Simulation summary

[r2SCAN] tetragonal RhPt12Ga3 in P4/mmm: N(EF) including spin-orbit coupling = 0.82 per eV per atom
[r2SCAN] monoclinic Pd2PtTe4 in C2/m: Te 5p PDOS per atom integrated over occupied states = 4.1, occupied Te 5p band centre relative to EF = -3.84 eV
[r²SCAN+rVV10] triclinic C17H10ClN3O2 in P-1: average net Bader charge per C atom = 0.20 e, average net Bader charge per H atom = 0.09 e, average net Bader charge per O atom = -1.19 e, average net Bader charge per N atom = -0.54 e, average net Bader charge per Cl atom = -0.26 e
[r2SCAN] hexagonal MnPdGe in P-62m: EFG tensor eigenvalue Vzz for Mn = -0.63 ×10²¹ V/m², asymmetry parameter of the electric field gradient at Mn = 0.49, Mn quadrupolar coupling magnitude = 5.06 MHz, highest nuclear quadrupole resonance frequency of manganese = 1.46 MHz
[r²SCAN+U] triclinic Ba2CaV2Si4O14 in P1: shortest Si–O bond length = 1.58 Å, shortest V–O bond length = 1.84 Å, shortest Ca–O bond length = 2.35 Å, shortest Ba–O bond length = 2.53 Å
[r²SCAN+rVV10] SrNi in R-3m: plasma energy ħω_p = 2.76 eV, rms band velocity at the Fermi level = 4.46 ×10⁵ m/s, resistivity–mean free path product (ρλ) = 31.3 ×10⁻¹⁶ Ω m², ħω_p,min = 2.47 eV, maximum plasma frequency = 2.90 eV, resistivity–mean free path product along the best axis = 26.7 ×10⁻¹⁶ Ω m²
[r2SCAN] tetragonal Y4Mg3Cu in P4/mmm: V/N = 25.9 Å³/atom
[r2SCAN] cubic NaYB12 in Fm-3m: average net Bader charge per Na atom = 0.89 e, average net Bader charge per Y atom = 2.12 e, average net Bader charge per B atom = -0.25 e
[r2SCAN] Sc4C2AsS in P-6m2: real permittivity ε′ at 633 nm = 8.0, ε2 at 633 nm = 10
[r2SCAN] Ta4NiSi in P4/mcc: calculated bandgap = 0.00 eV
[r2SCAN] FeCo2Zn in P4/mmm: average net Bader charge per Fe atom = 0.27 e, average net Bader charge per Co atom = -0.16 e, average net Bader charge per Zn atom = 0.05 e
[r2SCAN] tetragonal Zr5BN4 in I4/m: elastic constant C11 = 475 GPa, elastic constant C12 = 127 GPa, elastic constant C13 = 111 GPa, elastic constant C33 = 507 GPa, elastic constant C44 = 149 GPa, elastic constant C66 = 159 GPa
[r2SCAN] orthorhombic Fe4ZnAl5 in Pmmm (remark: metallic, and in good metals electrons carry most of the heat): Pugh's ratio B/G = 1.71, longitudinal speed of sound = 6.44 km/s, transverse acoustic velocity = 3.69 km/s, average speed of sound = 4.10 km/s, Debye temperature θD = 520 K, minimum lattice thermal conductivity κ_min = 1.4 W/(m K)
[r2SCAN] monoclinic Cr5C2 in C2/c: magnetization = 0.090 T, spin polarization at the Fermi level = 2 %
[r²SCAN+rVV10] AgAu2AlTe4 in I-42m: average net Bader charge per Ag atom = 0.12 e, average net Bader charge per Au atom = -0.24 e, average net Bader charge per Al atom = 1.93 e, average net Bader charge per Te atom = -0.39 e
[r²SCAN+rVV10] tetragonal CuScTe2 in P-42_1m: formation energy = -0.87 eV atom⁻¹
[r²SCAN+rVV10] monoclinic Cs3CePu2Se6 in C2/m: formation energy = -1.89 eV atom⁻¹
[r2SCAN] orthorhombic Hf2O in Pnnm: shortest Hf–O bond length = 2.26 Å
[r2SCAN] VNi9Ga2 in P4/mmm: absorption cross section per unit volume of a small sphere in water from 400 to 700 nm = 12 μm²/μm³, absorption cross section per unit volume of a small sphere in water from 700 to 1350 nm = 2.3 μm²/μm³
[HSE06] monoclinic CsAgPS3 in C2/m: calculated bandgap = 2.93 eV
[r2SCAN] orthorhombic Mg2Rh3Si in Cmmm: bare Drude plasma energy = 4.73 eV, smallest principal value of unscreened ħω_p = 4.44 eV, lowest volume plasmon energy Ep = 18.42 eV, localised surface plasmon Q factor (−ε1/ε2) for 633 nm light = 0.11, solar absorptivity of the opaque material = 43 %, luminous transmittance of a 10 nm thick film = 27 %
[r2SCAN] rhombohedral BaMg4Ag2Zn in R-3m: plasma energy ħω_p = 4.45 eV, rms band velocity at the Fermi level = 8.34 ×10⁵ m/s, resistivity–mean free path product (ρλ) = 22.6 ×10⁻¹⁶ Ω m², ħω_p,min = 1.14 eV, maximum plasma frequency = 5.39 eV, resistivity–mean free path product along the best axis = 15.6 ×10⁻¹⁶ Ω m²
[r2SCAN] orthorhombic Na3PO2S2 in Pbca: ⟨V_Bader⟩(Na) = 9.3 Å^3, ⟨V_Bader⟩(P) = 6.0 Å^3, ⟨V_Bader⟩(O) = 18.4 Å^3, ⟨V_Bader⟩(S) = 36.5 Å^3
[r2SCAN] Hf8Pd3Ag in P4/mmm: real permittivity ε′ at 633 nm = 0.62, ε2 at 633 nm = 26
[r2SCAN] triclinic YMg2Co in P-1 (remark: metallic, and in good metals electrons carry most of the heat): Pugh's ratio B/G = 2.59, longitudinal speed of sound = 4.40 km/s, transverse acoustic velocity = 2.22 km/s, average speed of sound = 2.49 km/s, Debye temperature θD = 267 K, minimum lattice thermal conductivity κ_min = 0.64 W/(m K)
[HSE06] triclinic BaFe2(PO4)2 in P1: calculated bandgap = 3.65 eV; vs measured: BaFe2(PO4)2 (R-3): optical gap = 1.5 eV (optical spectroscopy)
[r²SCAN+rVV10 shifted to the HSE06 gap] Tl2SrBe2F8 in C2: direct absorption onset at α = 1 μm⁻¹ = 6.01 eV, calculated E_onset − Eg = 0.24 eV, direct absorption onset at α = 10 μm⁻¹ = 6.02 eV, coefficient of direct absorption for 589 nm light = 0.00 per μm, limiting efficiency of a 0.5-micrometre-thick solar cell based on the direct absorption spectrum = 0.0 %
[r2SCAN] cubic Fe2TaGa in Fm-3m: CIE L* = 74, redness (a*) = 1, b* = 2, CIELAB chroma C* = 2
[r2SCAN] orthorhombic GdPdSn in Pnma: elastic constant C11 = 139 GPa, elastic constant C12 = 53.0 GPa, elastic constant C13 = 62.8 GPa, elastic constant C22 = 158 GPa, elastic constant C23 = 99.2 GPa, elastic constant C33 = 154 GPa
[r²SCAN+U] rhombohedral Na3MnIn3O8 in R-3m: magnetization M = 0.00 μB/atom
[r²SCAN+U] triclinic FrNp2O6 in P-1: average net Bader charge per Fr atom = 0.93 e, average net Bader charge per Np atom = 2.80 e, average net Bader charge per O atom = -1.09 e
[r2SCAN] trigonal Y3Al4Si6 in P-3m1: shortest Si–Si bond length = 2.39 Å, shortest Al–Si bond length = 2.48 Å, shortest Y–Si bond length = 2.95 Å